First-principles data

At the DFT (PBEsol) level, Ba3CaFe2O9 (P-3m1) (remark: without LO-TO splitting) shows a maximum zone-center phonon frequency (no LO-TO splitting) of 746 cm⁻¹.
According to MACE-MPA-0 (machine-learned potential), rhombohedral Ba2LaTaO6 (R-3, No. 148) (uniaxially strained by +0.8% along [1-100]) (remark: without LO-TO splitting) has a maximum zone-center phonon frequency (no LO-TO splitting) of 736 cm⁻¹.
According to MACE-MPA-0 (machine-learned potential), Cd2GaBiO6 (R3) (on the lattice of Cd2AlBiO6) (remark: without LO-TO splitting) has a maximum zone-center phonon frequency (no LO-TO splitting) of 623 cm⁻¹.
At the HSE12s level, tetragonal FeCd2Ag (P4/mmm, No. 123) (+3% biaxial strain in (001), no Poisson relaxation) (remark: doubtful; without LO-TO splitting) shows a maximum zone-center phonon frequency (no LO-TO splitting) of 146 cm⁻¹.
At the r2SCAN meta-GGA level, trigonal Ga4N2PAs (P3m1, No. 156) (remark: without LO-TO splitting) shows a maximum zone-center phonon frequency (no LO-TO splitting) of 629 cm⁻¹.
According to PET-OMat-S (machine-learned potential), orthorhombic TiWAl (Cmcm, No. 63) (remark: without LO-TO splitting) has a maximum zone-center phonon frequency (no LO-TO splitting) of 351 cm⁻¹.
At the r2SCAN meta-GGA level, monoclinic MgNb2S6 (C2/m, No. 12) (same cell size and shape as MgV2S6) (remark: without LO-TO splitting) shows a maximum zone-center phonon frequency (no LO-TO splitting) of 511 cm⁻¹.
At the PET-MAD-S 1.6 (machine-learned potential) level, tetragonal CaCuO2 (P4/mmm, No. 123) (uniaxially strained by +1.5% along [110]) (remark: without LO-TO splitting) shows a maximum zone-center phonon frequency (no LO-TO splitting) of 576 cm⁻¹. Experiment gives CaCuO2 (infinite-layer, P4/mmm) a highest zone-centre phonon of 573 cm⁻¹ (film, 300 K, infrared reflectivity).
At the PET-OMAD-S (machine-learned potential) level, orthorhombic MoV2TaC4 (Pmm2, No. 25) (remark: without LO-TO splitting) shows a maximum zone-center phonon frequency (no LO-TO splitting) of 698 cm⁻¹.
At the DFT (PBEsol) level, monoclinic Sn6S5Se (C2/m, No. 12) (same cell size and shape as Pb6S5Se) (remark: without LO-TO splitting) shows a maximum zone-center phonon frequency (no LO-TO splitting) of 192 cm⁻¹.
According to HSE06 hybrid DFT, NaRuF6 (P312) (remark: without LO-TO splitting) has a maximum zone-center phonon frequency (no LO-TO splitting) of 676 cm⁻¹.
According to vdW-DF, RuPtGaAl (F-43m) (remark: without LO-TO splitting) has a maximum zone-center phonon frequency (no LO-TO splitting) of 266 cm⁻¹.
At the HSE06 hybrid DFT level, trigonal Ta2PtAl3 (P3m1, No. 156) (remark: without LO-TO splitting) shows a maximum zone-center phonon frequency (no LO-TO splitting) of 356 cm⁻¹.
According to HSE06 hybrid DFT, chalcopyrite magnesium germanium phosphide (remark: without LO-TO splitting) has a maximum zone-center phonon frequency (no LO-TO splitting) of 393 cm⁻¹.
At the HSE06 hybrid DFT level, hexagonal SrRu3Ga2 (P6/mmm, No. 191) (remark: doubtful; without LO-TO splitting) shows a maximum zone-center phonon frequency (no LO-TO splitting) of 266 cm⁻¹.
At the DFT (PBEsol) level, spinel CdIn2O4 (Fd-3m) (remark: without LO-TO splitting) shows a maximum zone-center phonon frequency (no LO-TO splitting) of 581 cm⁻¹.
At the HSE06 hybrid DFT level, Cu3Au-type Ni3In (uniaxially strained by -2.4% along [001]) (remark: without LO-TO splitting) shows a maximum zone-center phonon frequency (no LO-TO splitting) of 257 cm⁻¹.
At the bond-order (force field) level, sphalerite-type cadmium telluride (uniaxially strained by -0.8% along [110]) (remark: without LO-TO splitting) shows a maximum zone-center phonon frequency (no LO-TO splitting) of 185 cm⁻¹. In experiments on unstrained CdTe (F-43m), the highest zone-centre phonon is 141 cm⁻¹ (Raman scattering).
At the r2SCAN meta-GGA level, monoclinic lutetium(III) selenide (Lu2Se3) (P21/m, No. 11) (remark: without LO-TO splitting) shows a maximum zone-center phonon frequency (no LO-TO splitting) of 221 cm⁻¹.
At the DFT-LDA level, rhombohedral zirconium diselenide (ZrSe2) (R-3m, No. 166) (remark: without LO-TO splitting) shows a maximum zone-center phonon frequency (no LO-TO splitting) of 251 cm⁻¹.
At the r2SCAN meta-GGA level, trigonal In4Al2PAs5 (P3m1, No. 156) (remark: without LO-TO splitting) shows a maximum zone-center phonon frequency (no LO-TO splitting) of 382 cm⁻¹.
According to DFT (PBEsol), orthorhombic CaYIr2Ga (Imm2, No. 44) (strained +1.5% in shear between [001] and [100]) (remark: without LO-TO splitting) has a maximum zone-center phonon frequency (no LO-TO splitting) of 234 cm⁻¹.
At the WC level, RbLaTl2I6 (R3) (remark: without LO-TO splitting) shows a maximum zone-center phonon frequency (no LO-TO splitting) of 133 cm⁻¹.
According to r2SCAN+D3(BJ), monoclinic HfZrSe2Te2 (Cm, No. 8) (+1.5% biaxial strain parallel to (100)) (remark: without LO-TO splitting) has a maximum zone-center phonon frequency (no LO-TO splitting) of 221 cm⁻¹.
According to DFT (PBEsol), tetragonal LaRu2GeSi (I4mm, No. 107) (remark: without LO-TO splitting) has a maximum zone-center phonon frequency (no LO-TO splitting) of 391 cm⁻¹.
According to MACE-MPA-0 (machine-learned potential), tetragonal Co5Al4Ge (P4/mmm, No. 123) (remark: without LO-TO splitting) has a maximum zone-center phonon frequency (no LO-TO splitting) of 375 cm⁻¹.
According to r2SCAN+D3(BJ), Mo3S4SeTe (Cm) (at 4 GPa) (remark: without LO-TO splitting) has a maximum zone-center phonon frequency (no LO-TO splitting) of 451 cm⁻¹.
At the PET-OMat-S (machine-learned potential) level, tetragonal V2CuAl (P4/mmm, No. 123) (remark: without LO-TO splitting) shows a maximum zone-center phonon frequency (no LO-TO splitting) of 341 cm⁻¹.
At the r2SCAN meta-GGA level, FeB-type zirconium monogermanide (remark: without LO-TO splitting) shows a maximum zone-center phonon frequency (no LO-TO splitting) of 256 cm⁻¹.
According to HSE06+D3, monoclinic C3BrN (P21/m, No. 11) (at 3 gigapascals) (remark: without LO-TO splitting) has a maximum zone-center phonon frequency (no LO-TO splitting) of 2400 cm⁻¹.
According to r2SCAN meta-GGA, orthorhombic Al3NP2 (Imm2, No. 44) (at 5 gigapascals) (remark: without LO-TO splitting) has a maximum zone-center phonon frequency (no LO-TO splitting) of 701 cm⁻¹.
According to PET-OMAD-S (machine-learned potential), rhombohedral In3Al2NAs4 (R3m, No. 160) (remark: without LO-TO splitting) has a maximum zone-center phonon frequency (no LO-TO splitting) of 686 cm⁻¹.